TaTiCo₄Al₂ (space group #123) by WC → density of states within about 0.2 eV of the Fermi level 0.577 states/eV per atom, spin polarisation near the Fermi level 42.88 %, largest spin moment on one atom 0.716 μB
Ti₄MoN₅ (space group #139) by r²SCAN → density 6.151 g/cm³, mean distance to the nearest neighbour 2.115 Å, lattice constant a 3.009 Å, lattice constant c 21.32 Å, mean distance from the Mo site to its 6 nearest neighbours 2.145 Å
BaYAgSe₃ (space group #63), -1% isotropic strain within the (001) plane by r²SCAN → longest distance from Ag to its first shell of neighbours 2.632 Å, strain normal to the (001) plane 0.567 %
MnNiP (space group #129) by WC → volume 11.1 Å³ per atom
Cu (space group Im-3m) by HSE03 → volume 12.1 Å³ per atom [lab value: Cu (Fm-3m): volume 11.81 Å³/atom (diffraction)]
Ru₅Au (space group #123), in the Pt₅Au lattice by HSE → density of states within about 0.2 eV of the Fermi level 0.983 states/eV per atom, shear modulus (Hill average) 79.53 GPa, Young's modulus (Hill average) 198.4 GPa, elastic constant C11 326.2 GPa, elastic constant C12 32.42 GPa, elastic constant C13 75.76 GPa
C10H16N4O4 (space group P21/c), at 1 GPa by r2SCAN+D3(BJ) (remark: without LO-TO splitting) → highest zone-center phonon frequency 3241 cm⁻¹
Al₃BiTe₂ (space group #139) by GGA-PBEsol → density of states within about 0.2 eV of the Fermi level 0.320 states/eV per atom
ordered In₀.₆₂₅Ga₀.₃₇₅As (space group #12), in the In₅Ga₃Sb₈ lattice by r²SCAN → mean distance to the nearest neighbour 2.675 Å, mean distance from the As site to its 6 nearest neighbours 2.995 Å
KLaBr₄ (space group #123) by HSE → elastic constant C33 32.72 GPa, elastic constant C44 6.26 GPa, Poisson's ratio (Hill average) 0.301, longitudinal speed of sound in a polycrystal 3.120 km/s, transverse speed of sound in a polycrystal 1.666 km/s, elastic Debye temperature 169.9 K
CrFeIr₂ (space group #47) by TM (remark: doubtful: it relaxed to a cell whose proportions differ from the given one's by over 8%) → density of states within about 0.2 eV of the Fermi level 0.890 states/eV per atom, mean Fermi velocity 3.464 10⁵ m/s, spin polarisation near the Fermi level -9.44 %, largest spin moment on one atom 2.640 μB
C5H4N2Se2 (space group P21/m) by optPBE-vdW → formation energy 0.10 eV per atom
BaPd₂Si₂ (space group #129) by r²SCAN → lowest optical phonon at the zone centre (negative if imaginary) 46.84 cm⁻¹
NiAgPd₂In₂ (space group #156) by WC → volume 16.1 Å³ per atom
MgBi₄O₈ (space group #2) by MACE-MPA-0 (machine-learned potential) → volume 15.9 Å³ per atom
Mg2FePtO6 (space group R-3) by SevenNet-0 (machine-learned potential) → shear modulus (Hill average) 60.24 GPa, Young's modulus (Hill average) 158.0 GPa, elastic constant C11 253.0 GPa, elastic constant C12 112.3 GPa, elastic constant C13 95.92 GPa, elastic constant C33 171.4 GPa
ordered In₀.₃₇₅Ga₀.₅Al₀.₁₂₅Sb (space group #6) by TASK → median energy of the optical transitions 3.861 eV
TaWSi₂ (space group #166) by GGA-PBEsol → density of states within about 0.2 eV of the Fermi level 0.734 states/eV per atom, mean Fermi velocity 4.659 10⁵ m/s
V2TiSi2C5 (space group P3m1), +0.5% biaxial strain in the (0001) plane by PET-MAD-S 1.6 (machine-learned potential) → energy relative to the unstrained cell 0.665 meV/atom, mean in-plane stress, positive in tension 1.853 GPa
AgNaVF₆ (space group #216) by LDA → net magnetic moment 0.11 μB per atom
Li2Ti3TaO8 (space group P4332) by PET-OMat-S (machine-learned potential) → bulk modulus 111 GPa
AlGa₄NP₄ (space group #1) by r²SCAN → volume 18.1 Å³ per atom
Li₃Nb₂S₁₁ (space group #15) by PET-OMAD-S (machine-learned potential) → volume 22.6 Å³ per atom
ordered Hf₀.₅Zr₀.₅Co₂ (space group #164) by MACE-MPA-0 (machine-learned potential) → volume 13.8 Å³ per atom
MgY₂Se₄ (space group #42) by HSE (remark: doubtful: a label or description may not fit the structure that was computed) → calculated band gap 0.40 eV
BTe₃O₃F₁₅ (space group #176), +3% (0001) biaxial strain, out-of-plane dimension fixed by HSE06+D3 → mean electron effective mass 1.17 electron masses
Zn₃BeN₂O (space group #123) by HISS → lowest optical phonon at the zone centre (negative if imaginary) 100.5 cm⁻¹
Pb2SrCaSe4 (space group P2/m) by HSE12 → calculated band gap 2.27 eV
Pt₄Pd₄Ga (space group #139), in the Pt₄Ni₄Ga lattice by GGA-PBEsol → calculated band gap 0.00 eV
LiZn₂AlSe₄ (space group #82) by HSE → elastic Debye temperature 279.2 K
TiGeO₄ (space group #141) by GGA-PBEsol → bulk modulus 219 GPa
Hf₂Ti₂In (space group #47), -2% isotropic strain within the (001) plane by PET-OMAD-S (machine-learned potential) → volume 19.2 Å³ per atom